Simulation summary

[PW91] orthorhombic GeSc₂Se₂Te₂ (Imm2, No. 44), (010) surface, 8.7 Å film: electron affinity = 4.2 eV
[SevenNet-l3i5 (machine-learned potential)] cubic intermetallic Sc₈Cu₃AgAl₄ (Pm3̄m, No. 221): bulk modulus = 80 GPa
[revPBE+SOC] nickeline (nickel monoarsenide): density of states within about 0.4 eV of the Fermi level = 0.606 states/eV per atom
[r²SCAN] monoclinic Cd₃Pb₉S₂Se₄Te₆ (C2/m, No. 12) (remark: doubtful): mean electron effective mass = 0.20 electron masses
[r2SCAN+D3(BJ)-ATM+SOC] monoclinic TaW₇N₈ (tantalum tungsten nitride) (Pm, No. 6): density of states within about 0.4 eV of the Fermi level = 0.466 states/eV per atom
[rev-vdW-DF2] WMoSe2Te2 (P3m1), Cl substituting for Se (next to 3 Mo), 1 in 8: substitution energy = 0.5 eV
[GGA-PBEsol] CeNi2GaAs (I4mm), (100) surface, 4.1 Å film: surface energy = 1.4 J/m²
[GGA-PBE] tetragonal ZnCdNi₄O₈ (zinc cadmium nickel oxide) (I4̄m2, No. 119): volume = 11 Å³ per atom
[GGA-PBE] SnS₂ (stannic sulfide), Vac_S⁰ center in a sheet, 36-atom cell: height between the outermost atoms = 3.374 Å, mean outward shift of the defect site's first shell of neighbours = 0.113 Å, largest shift of a host atom = 0.588 Å
[PET-OMat-S (machine-learned potential)] KNa (Pm-3m): energy of mixing from Na and K in the Im-3m structure = 11.80 meV/atom
[GGA-PBEsol] tetragonal V₂N (divanadium nitride) (I4₁/amd, No. 141), (110) surface, 7.0 Å film: mean distance to the nearest neighbour = 1.902 Å, distance between the film's outermost nuclei = 5.718 Å, shortest distance between two atoms = 1.820 Å
[DFT-LDA] orthorhombic TiOCl (titanium(III) oxide chloride) (Pmmn, No. 59), ultrathin sheet, 2 layers: density of states within about 0.2 eV of the Fermi level = 0.509 states/eV per atom
[DFT-LDA] trigonal PtSTe (P3m1, No. 156) (remark: doubtful: it includes the strain energy of another functional's geometry): formation energy = -0.4 eV per atom
[r²SCAN] ZnI2, Br substituting for I in a sheet, 1 in 24: lattice constant a = 4.162 Å, height between the outermost atoms = 3.317 Å, mean distance from the doped site to its 2 nearest neighbours = 2.449 Å, change in area per atom = -0.669 %
[MACE-MPA-0 (machine-learned potential)] tetragonal intermetallic IrPt₄ (I4/m, No. 87): shear modulus (Hill average) = 76.70 GPa, Young's modulus (Hill average) = 210.3 GPa, elastic constant C11 = 359.1 GPa, elastic constant C12 = 217.9 GPa, elastic constant C13 = 234.2 GPa, elastic constant C33 = 349.8 GPa
[HSE] trigonal Tl₄TiSnF₁₂ (thallium titanium tin fluoride) (P3̄m1, No. 164), Pb_Tl center (site 2 of 2), 1 in 8: calculated widest gap near the Fermi level = 2.993 eV, calculated gap between filled and empty levels = 1.133 eV, net spin moment of the cell = 1 μB, largest spin moment on one atom = 0.154 μB
[r²SCAN] rock-salt tantalum(IV) carbide: density of states within about 0.4 eV of the Fermi level = 0.300 states/eV per atom
[PBE+D3(BJ)] orthorhombic As₂In₅P₂Sb (Imm2, No. 44), (100) surface, 8.7 Å film: ionization potential = 4.9 eV
[rigid-ion Morse (force field)] ilmenite-type calcium metastannate, (0001) surface, 15.2 Å film: surface energy = 1.0 J/m²
[GGA-PBE] Pt₂S₆SeTa₂Te, ultrathin sheet: density of states within about 0.4 eV of the Fermi level = 0.441 states/eV per atom, energy of mixing from TaPtS3Se and TaPtS3Te as such sheets = -0.295 meV/atom
[PBE+D3(BJ)] CdI2-type anhydrous magnesium chloride: volume = 22 Å³ per atom [measured: volume 22.68 Å³/atom (diffraction)]
[rSCAN] hexagonal PbSi₂ (lead silicide) (P6̄m2, No. 187) (remark: doubtful: it includes the strain energy of another functional's geometry): formation energy = 0.4 eV per atom
[GGA-PBEsol] MgCdSn2O6 (R3), In substituting for Sn (site 1 of 2), 1 in 8: lattice constant a = 5.410 Å, lattice constant c = 14.42 Å, mean distance from the doped site to its 6 nearest neighbours = 2.174 Å, change in volume per atom = 0.441 %
[GGA-PBE] tetragonal intermetallic Lu₂CoGa₈ (P4/mmm, No. 123), Al_Ga center (site 1 of 3), 6.25% Al: lattice constant a = 4.189 Å, lattice constant c = 10.99 Å, mean distance from the doped site to its 3 nearest neighbours = 2.488 Å, change in volume per atom = -0.514 %